| crystal | space group | system | method | remark | result | experiment |
|---|---|---|---|---|---|---|
| AlB2-type zirconium diboride | - | uniaxial strain ε = +1.2% along [11-20] | LDA | - | electronic DOS in a window of about ±0.2 eV centered on the Fermi energy 0.108 states/eV per atom | - |
| VHfTa2Ge2 | Amm2 | under 6 GPa pressure | r2SCAN | - | electronic DOS in a window of about ±0.2 eV centered on the Fermi energy 0.616 states/eV per atom | - |
| GeGa2Te4 | R3m | - | rev-vdW-DF2 | - | electronic DOS in a window of about ±0.2 eV centered on the Fermi energy 0.298 states/eV per atom | - |
| CdI2-type ferrous bromide | - | uniaxial strain ε = +0.5% along [11-20] | rev-vdW-DF2 | - | electronic DOS in a window of about ±0.2 eV centered on the Fermi energy 0.950 states/eV per atom; mean Fermi velocity ⟨vF⟩ 1.217 10⁵ m/s; spin polarisation near the Fermi level -100 %; largest local magnetic moment (spin contribution) 3.452 μB; total energy per atom referenced to zero strain 0.105 meV atom⁻¹; uniaxial stress (tension positive) 0.280 GPa | unstrained FeBr2 (P-3m1): ordered moment 3.9 μB (for Fe) |
| Li2NbTaSe6 | R-3 | on the lattice of Li2NbBiSe6 | PBE | doubtful: it relaxed to a cell whose proportions differ from the given one's by over 8% | electronic DOS in a window of about ±0.2 eV centered on the Fermi energy 0.129 states/eV per atom | - |
| diantimony tetroxide (SbO2) | P4_2/mnm | - | PBEsol | - | electronic DOS in a window of about ±0.2 eV centered on the Fermi energy 0.321 states/eV per atom; energy difference ΔE with respect to the C2/c phase 187.5 meV atom⁻¹ | - |
| Zn3CTe | Pmmm | under 4 GPa pressure | PBE | - | electronic DOS in a window of about ±0.2 eV centered on the Fermi energy 0.205 states/eV per atom | - |
| Cu3Bi3Sn2 | P4mm | with the lattice vectors of Cu3In3Sn2 | r2SCAN | doubtful | electronic DOS in a window of about ±0.2 eV centered on the Fermi energy 0.447 states/eV per atom | - |
| Cu3Al5 | Pmm2 | -2.25% uniaxial strain along [001], other dimensions held | PBE | - | electronic DOS in a window of about ±0.2 eV centered on the Fermi energy 0.334 states/eV per atom; uniaxial stress (tension positive) -3.567 GPa | - |
| cubic perovskite SrNbO3 | - | under 5 GPa pressure | PBE | doubtful | electronic DOS in a window of about ±0.2 eV centered on the Fermi energy 0.242 states/eV per atom | - |
| Ag6ZnMg | P4/mmm | - | LDA | doubtful: the k-mesh, or the interpolation on it, may be too coarse | electronic DOS in a window of about ±0.2 eV centered on the Fermi energy 0.271 states/eV per atom | - |
| Ta2WMo2 | I4mm | - | r2SCAN | - | electronic DOS in a window of about ±0.2 eV centered on the Fermi energy 0.484 states/eV per atom | - |